DFT results

- Nb2S5 in I4/mmm, at 6 GPa: DFT (LDA) D(E) averaged from about 0.2 eV below to about 0.2 eV above EF 0.402 states/eV per atom
- AgCuF2 in P4/mmm: optB88-vdW calculated band gap 0.00 eV
- ordered CdSe0.25S0.75 in P-43m: r2SCAN+D4 (remark: without LO-TO splitting) highest-frequency Γ mode without LO–TO splitting 281 cm⁻¹
- CuInBr4 in C2/m: PBE+D3(BJ) cell parameter a 12.60 Å, lattice constant b 3.890 Å, lattice parameter c 6.663 Å, calculated density 5.145 g/cc, nearest-neighbor distance averaged over all atoms 2.667 Å, interaxial angle β in the conventional cell 100.1 degrees
- pyrochlore La2Hf2O7 in Fd-3m: DFT-PBE calculated band gap 4.28 eV [observed: La2Hf2O7 (Fd-3m): band gap 5.6 eV (film, photoconductivity)]
- ordered Ge0.25Si0.75 in P3m1, at 2 GPa: TPSS harmonic mean of the directional hole effective masses 0.225 m₀
- Rb4Pd3Ni3S8 in C2, +1% biaxial strain in the (001) plane: DFT-PBEsol (remark: doubtful) me* 1.08 m₀
- LaHgGa in P-6m2: SevenNet-0 (machine-learned potential) single-crystal elastic constant C11 74.37 GPa, single-crystal elastic constant C12 78.00 GPa, single-crystal elastic constant C13 42.63 GPa, single-crystal elastic constant C33 45.49 GPa, single-crystal elastic constant C44 14.89 GPa
- RbCd2AsSe in I-4m2: SCAN calculated band gap 0.00 eV
- BaSrTi2O6 in Amm2, -0.75% uniaxial strain along [001]: DFT-PBE me* 0.63 m₀
- Li2PNbS6 in R3, +1% uniaxial strain along [1-100]: PBE+D3(BJ) (remark: doubtful) harmonic mean of the directional hole effective masses 1.387 m₀
- TaMoC2 in Imm2: DFT-PBE calculated band gap 0.00 eV
- PbGe4STe4 in R3m: rVV10 calculated density 5.943 g/cc, nearest-neighbor distance averaged over all atoms 2.876 Å, cell parameter a 4.270 Å, lattice parameter c 55.21 Å, mean Pb-site bond distance (CN = 3) 2.835 Å
- frohbergite (FeTe2), -3% uniaxial strain along [010]: DFT-PBE (remark: without LO-TO splitting) highest-frequency Γ mode without LO–TO splitting 281 cm⁻¹
- IrPtCu2Al8 in C222: DFT-r2SCAN D(E) averaged from about 0.4 eV below to about 0.4 eV above EF 0.365 states/eV per atom
- FePd2Pt in Pmmm, on the lattice of FeCo2Pt: DFT-PBE D(E) averaged from about 0.2 eV below to about 0.2 eV above EF 0.974 states/eV per atom, mean Fermi velocity ⟨vF⟩ 3.351 10⁵ m/s, DOS spin polarization near EF -8.17 %, maximum site-projected spin moment 2.803 Bohr magnetons
- CrMoO6, 2D slab: SCAN (remark: doubtful) electron affinity χ 7.16 eV
- BaIrAgIn2 in I4mm, -0.5% uniaxial strain along [110]: DFT-r2SCAN cell parameter a 4.608 Å, lattice parameter c 11.93 Å, calculated density 8.743 g/cc, nearest-neighbor distance averaged over all atoms 2.865 Å, distance from barium to the closest atom in its first coordination shell 3.489 Å, maximum first-shell Ba–neighbour separation r_max 3.863 Å
- KS in P63/mmc: DFT-PBEsol harmonic mean of the directional hole effective masses 1.085 m₀
- NbW in Cmmm, at 9 GPa: DFT-PBE frequency of the lowest Γ-point optical mode (negative values denote imaginary frequencies) 168.1 cm⁻¹
- Mo3ReS8 in P-6m2, at 1.5 GPa: r2SCAN+D3(BJ)-ATM D(E) averaged from about 0.4 eV below to about 0.4 eV above EF 0.254 states/eV per atom
- ZrVMo2 in P2/m: DFT-PBE volume per atom 16.6 Å³/atom
- BaCaMg4P4 in P2/m, +3% biaxial strain in the (100) plane: DFT-r2SCAN me* 0.38 m₀
- rock salt ZrN: DFT-PBE compression modulus 251 GPa [observed: bulk modulus 216 GPa (single crystal, from measured single-crystal elastic constants)]